First-principles data

| Compound | Symmetry | System | Method | Remark | Result | measured |
|---|---|---|---|---|---|---|
| 2H-WS2 | P63/mmc | La substituting for W, 1 in 8 | DD-RSH-CAM | doubtful: the moment doesn't fit the electron count, so bands are partly filled on this k-mesh | calculated widest gap in the density of states around EF 0.364 eV; calculated energy gap between occupied and unoccupied states 0.000 eV; cell spin magnetic moment 1.5 μB; largest atomic spin magnetic moment 0.336 μB | undoped WS2 (2H, P63/mmc): band gap 1.3 eV (bulk) |
| Sn3Ge2Se10 | P-1 | neutral Ge-on-Sn antisite (site 2 of 2), 30-atom cell | HSE06+D3(BJ) | - | calculated widest gap in the density of states around EF 0.782 eV; calculated energy gap between occupied and unoccupied states 0.782 eV | - |
| tetragonal ordered Cd0.5Hg0.25Zn0.25S | No. 115 | V_Zn^{0} defect, 32 atoms per supercell | GGA-PBEsol | - | calculated widest gap in the density of states around EF 0.761 eV; calculated energy gap between occupied and unoccupied states 0.000 eV | - |
| monoclinic InGa5AlSb7 | No. 8 | V_Ga^{0} defect (site 3 of 5), 28 atoms per supercell | HSE | - | calculated widest gap in the density of states around EF 0.220 eV; calculated energy gap between occupied and unoccupied states 0.000 eV | - |
| monoclinic Na2AcYS4 | No. 10 | V_Ac^{0} defect, 32 atoms per supercell | r²SCAN50 | - | calculated widest gap in the density of states around EF 2.173 eV; calculated energy gap between occupied and unoccupied states 0.000 eV; cell spin magnetic moment 3 μB; largest atomic spin magnetic moment 0.440 μB | - |
| orthorhombic K2P3 | No. 70 | - | HSE | - | calculated widest gap in the density of states around EF 1.715 eV; calculated energy gap between occupied and unoccupied states 1.715 eV | - |
| tetragonal CsMnF4 | No. 85 | Zn_Mn defect, on 1 of 4 sublattice sites | HISS | - | calculated widest gap in the density of states around EF 4.456 eV; calculated energy gap between occupied and unoccupied states 4.456 eV; cell spin magnetic moment 11 μB; largest atomic spin magnetic moment 3.440 μB | - |
| high-pressure clinoenstatite (magnesium metasilicate) | - | Ge_Si defect, on 1 of 12 sublattice sites | MS0 | - | calculated widest gap in the density of states around EF 5.136 eV; calculated energy gap between occupied and unoccupied states 5.136 eV | undoped MgSiO3 (enstatite, Pbca): band gap 8.8 eV (300 K, normal-incidence specular reflectance) |
| cubic Cs2LiTlCl6 | No. 225 | V_Cs^{0} defect, 30 atoms per supercell | LDA | - | calculated widest gap in the density of states around EF 3.433 eV; calculated energy gap between occupied and unoccupied states 0.000 eV | - |
| CaCrF5 | C2/c | Y substituting for Ca, 1 in 4 | HSE | - | calculated widest gap in the density of states around EF 2.925 eV; calculated energy gap between occupied and unoccupied states 0.324 eV; cell spin magnetic moment 13 μB; largest atomic spin magnetic moment 3.254 μB | - |
| stannite Cu2CdSnSe4 | I-42m | - | HISS | - | calculated widest gap in the density of states around EF 1.194 eV; calculated energy gap between occupied and unoccupied states 1.194 eV | band gap 0.96 eV (tetragonal) |
| rock-salt GaN | Fm-3m | W substituting for Ga, 1 in 16 | HSE12 | - | calculated widest gap in the density of states around EF 1.321 eV; calculated energy gap between occupied and unoccupied states 0.578 eV; largest atomic spin magnetic moment 1.728 μB | undoped GaN (phase not stated): band gap 3.5 eV (direct, at low temperature) |
| rhombohedral BaGe7P12 | No. 148 | Pb_P defect (site 1 of 2), on 1 of 24 sublattice sites | HSE | - | calculated widest gap in the density of states around EF 1.272 eV; calculated energy gap between occupied and unoccupied states 0.000 eV | undoped BaGe7P12 (R-3): band gap 1.6 eV (powder, diffuse reflectance) |
| SrCaPb2Te4 | P2/m | - | r²SCAN+rVV10 | - | calculated widest gap in the density of states around EF 1.870 eV; calculated energy gap between occupied and unoccupied states 1.870 eV | - |
| K2TlCl3 | Immm | - | TPSSh | - | calculated widest gap in the density of states around EF 4.868 eV; calculated energy gap between occupied and unoccupied states 4.868 eV | - |
| palmierite-type strontium orthovanadate | - | Ir_Sr defect (10-fold site), on 1 of 6 sublattice sites | r²SCAN+D3(BJ) | - | calculated widest gap in the density of states around EF 0.716 eV; calculated energy gap between occupied and unoccupied states 0.716 eV | undoped Sr3V2O8 (rhombohedral, R-3m): optical gap 3.85 eV (fundamental absorption boundary, optical absorption) |
| rhombohedral ordered MoSSe0.5Te0.5 | No. 160 | - | r²SCAN+rVV10 | - | calculated widest gap in the density of states around EF 0.560 eV; calculated energy gap between occupied and unoccupied states 0.560 eV | - |
| hexagonal In2AlN3 | No. 186 | Al_In^{0} defect (site 1 of 2), 48 atoms per supercell | HSE | - | calculated widest gap in the density of states around EF 1.600 eV; calculated energy gap between occupied and unoccupied states 1.600 eV | - |
| triclinic SiO2 (silica) | No. 1 | Sb_Si defect (site 1 of 4), on 1 of 16 sublattice sites | LDA | - | calculated widest gap in the density of states around EF 3.702 eV; calculated energy gap between occupied and unoccupied states 0.561 eV | undoped SiO2 (phase not stated): band gap 9.0 eV (indirect) |
| tetragonal MgY2Te4 | No. 141 | Ag_Mg defect, on 1 of 4 sublattice sites | PBEsol+U | - | calculated widest gap in the density of states around EF 0.401 eV; calculated energy gap between occupied and unoccupied states 0.000 eV | - |
| Cd3Hg2STe4 | R3m | - | HSE | - | calculated widest gap in the density of states around EF 0.606 eV; calculated energy gap between occupied and unoccupied states 0.606 eV | - |
| perovskite zinc metagermanate | No. 62 | - | DD-r²SCANH | - | calculated widest gap in the density of states around EF 5.030 eV; calculated energy gap between occupied and unoccupied states 5.030 eV | - |
| orthorhombic ordered Mg0.4Zn0.6S | No. 44 | - | LDA | - | calculated widest gap in the density of states around EF 2.172 eV; calculated energy gap between occupied and unoccupied states 2.172 eV | - |
| orthorhombic MgCrGaS4 | No. 74 | Ga_Cr^{0} defect, 28 atoms per supercell | GW (G0W0 from r²SCAN) | - | calculated widest gap in the density of states around EF 1.934 eV; calculated energy gap between occupied and unoccupied states 1.934 eV | - |
| BaO6Cl2 | Fdd2 | - | DD-r²SCANH | - | calculated widest gap in the density of states around EF 9.837 eV; calculated energy gap between occupied and unoccupied states 9.837 eV | - |
| tetragonal BeCdSi2As4 | No. 82 | - | GGA-PBEsol | - | calculated widest gap in the density of states around EF 1.054 eV; calculated energy gap between occupied and unoccupied states 1.054 eV | - |
| ordered In0.25Ga0.75Se0.75S0.25 | - | Fe_Ga defect (next to 1 In, 1 S and 2 Se) in a sheet, on 1 of 12 sublattice sites | r²SCAN+rVV10 | - | calculated widest gap in the density of states around EF 0.540 eV; calculated energy gap between occupied and unoccupied states 0.481 eV | - |
| chalcopyrite magnesium silicon arsenide | - | Au_Si defect, 10% Au doping | DSH | doubtful | calculated widest gap in the density of states around EF 0.949 eV; cell spin magnetic moment 3 μB; largest atomic spin magnetic moment 0.275 μB | undoped MgSiAs2 (I-42d): band gap 1.83 eV |
| orthorhombic ZnP2O4H4 | No. 51 | Cl_O defect (2-fold site), on 1 of 16 sublattice sites | r²SCAN+rVV10 | - | calculated widest gap in the density of states around EF 2.585 eV; calculated energy gap between occupied and unoccupied states 1.168 eV | - |
| wurtzite-derived Mg2PN3 | - | Co_P defect, on 1 of 6 sublattice sites | TM | - | calculated widest gap in the density of states around EF 1.958 eV; calculated energy gap between occupied and unoccupied states 0.820 eV | undoped Mg2PN3 (Cmc21): band gap 5.0 eV (powder, diffuse reflectance) |
| monoclinic HgGa2Se2Te2 | No. 5 | S_Te defect, on 1 of 10 sublattice sites | r²SCAN | - | calculated widest gap in the density of states around EF 1.081 eV; calculated energy gap between occupied and unoccupied states 1.081 eV | - |
| tetragonal Li2CaHfF8 | No. 82 | - | vdW-DF | - | calculated widest gap in the density of states around EF 7.087 eV; calculated energy gap between occupied and unoccupied states 7.087 eV | - |